Simulation summary

Formula; Space group; Case; experiment; Theory; Result
hexagonal YHf3N4; P63/mmc; -; -; r2SCAN; "root-mean-square Fermi velocity 6.82 10⁵ m/s; plasma frequency along a 4.63 eV; plasma frequency along b 4.63 eV; plasma frequency along c 6.39 eV"
Mn4Co3; R-3; -; -; r2SCAN; "shear modulus 104 GPa; Young's modulus 259 GPa"
GdSbTe3; Pnma; -; -; r2SCAN+rVV10; "density 6.80 g/cm³; energy above competing phases 40 meV/atom; cohesive energy 3.77 eV/atom"
Ra5CrN5; C2/m; -; -; HSE06; computed band gap 0.36 eV
monoclinic EuB2S4; P21/c; -; -; HSE06; computed band gap 2.93 eV
10H-zinc sulfide; P63mc; -; ZnS (phase not stated): hole mass 0.58 m_e (300 K, zincblende and wurtzite not distinguished); HSE06 with spin-orbit coupling where it matters, averaged at 300 K, over all directions; mean hole mass in HSE06 1.25 mₑ
orthorhombic NbV2S; Cmcm; -; -; r2SCAN; volume 13.7 Å³ per atom
hexagonal Ta3GaC2; P63/mmc; -; -; r2SCAN; "width of the hyperbolic range of photon energy 0.00 eV; chroma C* 6; lightness L* 84; redness a* -4; yellowness b* 4; least plasma energy over polarisations 1.63 eV"
orthorhombic Sc2RhB6; Pbam; -; -; r2SCAN; formation energy -0.79 eV per atom
orthorhombic Ba3(CO3)Cl4; Pnma; -; -; derived from AMSET without the carriers' screening of phonons (r2SCAN's bands fitted to HSE06's, with spin-orbit coupling), and from the phonons' Boltzmann equation (r2SCAN); peak figure of merit with holes at 900 K for the lattice scaled from 300 K 0.053
W3TeO12; P1; -; -; Boltzmann equation in r2SCAN+U; "share of the lattice thermal conductivity that is tunnelling between modes at 300 K by the Boltzmann equation in r2SCAN+U 3.88 %; ratio of the best direction's lattice thermal conductivity to the worst's at 300 K by the Boltzmann equation in r2SCAN+U 1.22; lattice thermal conductivity in its worst direction at 300 K by the Boltzmann equation in r2SCAN+U 10.59 W/(m K); mean width of the phonons, as a share of their frequency, at 300 K by the Boltzmann equation in r2SCAN+U 1.46 %; mean lattice thermal conductivity at 300 K by the Boltzmann equation in r2SCAN+U 11.63 W/(m K)"
cubic Au3Tl2Te2; I213; -; -; G₀W₀@r2SCAN; "lifetime of electrons at 2 eV by G0W0 6.1 fs; inelastic mean free path of electrons at 2 eV by G0W0 2.2 nm; inelastic mean free path of electrons at 5 eV by G0W0 1.2 nm; lifetime of holes at 2 eV by G0W0 21.2 fs; inelastic mean free path of holes at 2 eV by G0W0 5.8 nm"
rhombohedral Y2Hf2N3; R-3m; -; -; r2SCAN; net magnetic moment 0.00 μB per atom
monoclinic CdAl4O7; C2/c; temperature: 300, mass of: Cd, mass: 207.0; -; Boltzmann equation in r2SCAN, with Cd's mass set to 207; "mean lattice thermal conductivity at 300 K by the Boltzmann equation in r2SCAN, with one element's mass changed 7.68 W/(m K); lattice thermal conductivity in its best direction at 300 K by the Boltzmann equation in r2SCAN, with one element's mass changed 9.74 W/(m K); lattice thermal conductivity in its worst direction at 300 K by the Boltzmann equation in r2SCAN, with one element's mass changed 6.52 W/(m K); ratio of the best direction's lattice thermal conductivity to the worst's at 300 K by the Boltzmann equation in r2SCAN, with one element's mass changed 1.50; mean lattice thermal conductivity with one isotope of each element at 300 K by the Boltzmann equation in r2SCAN, with one element's mass changed 7.75 W/(m K); mean width of the phonons, as a share of their frequency, at 300 K by the Boltzmann equation in r2SCAN, with one element's mass changed 1.22 %"
cubic LaPd4Sn12; Im-3; -; -; r2SCAN; "shear modulus 17 GPa; Young's modulus 49 GPa"
rhombohedral Sr3YIr8; R3m; -; -; r2SCAN; "mean ε2 of the transitions between bands from 800 to 2500 nm 52.8; mean absorption of a small sphere in water from 700 to 1350 nm 2.4 μm² per μm³; mean absorption of a small sphere in water from 400 to 700 nm 13.1 μm² per μm³"
orthorhombic Sc12Co5Al; Immm; wavelength: 633, thickness: 10; -; PBEsol; "yellowness b* 3; chroma C* 3; share of sunlight that a flat surface absorbs 41 %; transmittance of daylight through a film 10 nm thick 21 %; width of the hyperbolic range of photon energy 0.00 eV; contrast of the reflectance between polarisations at 633 nm 5 points"
SmAg2Zn3; P6/mmm; -; -; r2SCAN; bulk modulus 93 GPa
BaZr(BO3)2; R-3c; -; BaZr(BO3)2 (R3c): volume 13.07 Å³/atom (diffraction); HSE06; volume 13.2 Å³ per atom
Ag2HgGeTe4; I-4; temperature: 300; -; HSE06; lattice thermal conductivity along c at 300 K by the Boltzmann equation in HSE06 0.77 W/(m K)
monoclinic Be2Si2As3P; C2; -; -; r2SCAN+rVV10; formation energy -0.33 eV per atom
hexagonal CeNi2Al; P63/mmc; -; -; r2SCAN; bulk modulus 101 GPa
Hf2Pd3P3; Pnma; -; -; PBEsol; "lowest optical vibration at Γ 37 cm⁻¹; highest vibration at Γ, without the longitudinal shift 435 cm⁻¹; root-mean-square frequency of the vibrations 215.1 cm⁻¹"
(130)-oriented orthorhombic CsHg3Bi surface; Cmcm; -; -; r2SCAN+rVV10; surface energy 0.41 J/m²